DFT results

| compound | space group | system | method | remark | result | expt. |
|---|---|---|---|---|---|---|
| W-Rh compound WRh | No. 123 | (110) surface plane, d$_{slab}$ = 9.7 Å | MS-PBEl | - | density of states within about 0.2 eV of the Fermi energy 0.805 states/eV per atom | - |
| Pt-Cu compound Pt$_{2}$Cu | No. 63 | - | r2SCAN+SOC | - | average volume per atom 14 Å^3/atom | - |
| B2 PdAl | - | Bi replacing Al, on 1 of 16 sublattice sites | MACE-MPA-0 (machine-learned potential) | - | energy of substitution 2.6 eV | - |
| Z-phase NbCrN | - | - | vdW-DF-cx | - | density of states within about 0.2 eV of the Fermi energy 0.385 states/eV per atom | - |
| neptunium (Np) | No. 129 | substitutional Y dopant (site 2 of 2), on 1 of 32 sublattice sites | MACE-MPA-0 (machine-learned potential) | - | energy of substitution 1.8 eV | - |
| ordered Zr$_{0.4}$Ti$_{0.6}$C | No. 166 | neutral Ti antisite on the Zr site, 40-site supercell, all Δμ = 0 relative to the elemental phases | SOGGA | doubtful: it includes the strain energy of another functional's geometry | energy of formation 0.3 eV | - |
| zircon-type yttrium orthovanadate | - | Cd replacing vanadium, on 1 of 6 sublattice sites | HSE06 | - | calculated widest band gap in the vicinity of the Fermi level 2.274 eV; calculated E$_{LUMO}$ − E$_{HOMO}$ 1.507 eV; total spin magnetic moment of the cell 3 Bohr magnetons; maximum local spin moment 0.615 Bohr magnetons | undoped YVO4 (I41/amd): band gap 3.7 eV (host lattice of activated phosphor) |
| SrPtIn | P31m | Cd substituting for In, 1 in 9 | PBEsol | - | density of states within about 0.4 eV of the Fermi energy 0.497 states/eV per atom | - |
| cadmium tin telluride (CdSn$_{4}$Te$_{5}$) | No. 87 | - | r2SCAN | doubtful: it includes the strain energy of another functional's geometry | formation energy from the elements -0.3 eV per atom | - |
| (11$\bar{2}$0) CaMg$_{2}$AsSb surface | No. 156 | d$_{slab}$ = 6.7 Å | r2SCAN+rVV10 | - | electron affinity χ 3.4 eV | - |
| ordered GaTe$_{0.5}$Se$_{0.5}$ | No. 186 | - | HSE06+D3 | - | calculated band-gap energy 1.3 eV | GaTe0.5Se0.5 (alloy, monoclinic, C2/m): band gap 1.8 eV (nanostructure, photoluminescence) |
| Ba2CuGe3 | Fmmm | neutral Cu-on-Ge antisite (site 1 of 2), 24-atom cell, from the pure elements | r2SCAN | - | energy of formation 1.6 eV | - |
| strontium magnesium silicide (SrMgSi) | No. 62 | (100) surface plane, d$_{slab}$ = 7.7 Å | r2SCAN | - | electron affinity χ 3.2 eV | - |
| Hf-Pt-Al compound Hf$_{2}$PtAl$_{2}$ | No. 127 | Zn replacing Al, on 1 of 16 sublattice sites | HSE06 | - | density of states within about 0.4 eV of the Fermi energy 0.287 states/eV per atom | - |
| Pd-Cu-Ga compound Pd$_{4}$Cu$_{3}$Ga$_{2}$ | - | (10$\bar{1}$0)-oriented film, with a thickness of about 7 Å, orientation given in the ordered crystal's own axes | mTASK | doubtful | E$_{vac}$ − E$_{F}$ 4.0 eV | - |
| (100) ordered Mg$_{0.75}$Zn$_{0.25}$O surface | No. 129 | d$_{slab}$ = 4.5 Å | HSE06 | - | calculated band-gap energy 1.7 eV | - |